Benchmark for Pb5Ga3F19 (I4cm)

Volume: calculated: r2SCAN meta-GGA 14.47 Å³/atom | lab: 14.15 Å³/atom (298 K, diffraction)